1. InTlS2-II: PET-OMat-S (machine-learned potential) volume 25 Å³/atom [experiment: volume = 23.39 Å³/atom (diffraction)]
2. ordered Ge0.5Si0.5C (P-4m2), +1% strain applied along the [001] axis: GFN1-xTB (tight binding) volume 12 Å³/atom
3. Si2N2O (Cmc21): LDA volume 12 Å³/atom [experiment: volume = 11.81 Å³/atom (diffraction)]
4. WRuSi (F-43m): MACE-MPA-0 (machine-learned potential) volume 17 Å³/atom
5. stishovite (SiO2) (P42/mnm): BKS (force field) volume 8 Å³/atom [experiment: volume = 7.77 Å³/atom (diffraction)]
6. NiRu2Al (F-43m): PBEsol volume 13 Å³/atom
7. Sc2GaN3 (Immm): PBE volume 11 Å³/atom
8. cuprite Cu2O, under biaxial strain of +1% in the (001) plane: PET-OMAD-S (machine-learned potential) volume 13 Å³/atom [experiment: unstrained Cu2O (Pn-3m): volume = 12.96 Å³/atom (diffraction)]
9. Ti (Fm-3m): r2SCAN volume 17 Å³/atom [experiment: Ti (P63/mmc): volume = 17.66 Å³/atom (diffraction)]
10. rutile SnO2 (P42/mnm), -1% strain applied along the [001] axis: PBEsol volume 12 Å³/atom [experiment: unstrained SnO2 (P42/mnm): volume = 11.92 Å³/atom (diffraction)]
11. gamma-AlTi, -1% strain applied along the [110] axis: PBEsol volume 16 Å³/atom
12. rock-salt KF, under biaxial strain of +3% in the (001) plane: PW91 volume 21 Å³/atom [experiment: unstrained KF (Fm-3m): volume = 19.11 Å³/atom (diffraction)]
13. RbKTe (F-43m): PET-OMAD-S (machine-learned potential) volume 47 Å³/atom
14. β-SrCN2 (R-3m): r2SCAN volume 17 Å³/atom [experiment: volume = 17.12 Å³/atom (293 K, diffraction)]
15. cubic CdS (F-43m), under biaxial strain of -1.5% in the (111) plane: PBEsol volume 24 Å³/atom [experiment: unstrained CdS (F-43m): volume = 24.81 Å³/atom (diffraction)]
16. hexagonal CdTe, at p = 6 GPa: LDA volume 29 Å³/atom [experiment: CdTe (F-43m) at ambient pressure: volume = 34.01 Å³/atom (diffraction)]
17. HInO2 (Pmn21): PBEsol volume 10 Å³/atom [experiment: volume = 9.80 Å³/atom (diffraction)]
18. Na (Im-3m): rVV10 volume 35 Å³/atom [experiment: volume = 37.71 Å³/atom (5 K, diffraction)]
19. Al2LaCu3O6 (C2/m): SevenNet-l3i5 (machine-learned potential) volume 12 Å³/atom
20. YKS2 (R-3m): PW91 volume 26 Å³/atom [experiment: volume = 25.54 Å³/atom (293 K, diffraction)]
21. rock-salt ZrN (Fm-3m): PBEsol volume 12 Å³/atom [experiment: volume = 11.99 Å³/atom (diffraction)]
22. Hf3CN2 (P-3m1): PBEsol+SOC volume 12 Å³/atom
23. Sn7Ge (P-43m): PBEsol volume 33 Å³/atom
24. V (Im-3m): PET-OMAD-S (machine-learned potential) volume 13 Å³/atom [experiment: volume = 13.83 Å³/atom (diffraction)]
25. α-NaFeO2-type BiKS2: LDA volume 26 Å³/atom [experiment: volume = 27.18 Å³/atom (293 K, diffraction)]
26. zinc-blende Si0.5Ge0.5 (F-43m), under biaxial strain of -1.6% in the (001) plane: LDA volume 21 Å³/atom
27. WHfC2 (P-6m2): optB88-vdW volume 13 Å³/atom
28. MoNbSi (P3m1): PBE volume 17 Å³/atom
29. infinite-layer CuCaO2, under biaxial strain of +1% in the (100) plane: PET-OMat-S (machine-learned potential) volume 12 Å³/atom
30. Al2PSb (P3m1), at 1 GPa: r²SCAN+D4 volume 24 Å³/atom
31. Al6Cu (R-3): EAM (force field) volume 16 Å³/atom
32. ordered Sc0.75In0.25N (R-3m): PBEsol volume 12 Å³/atom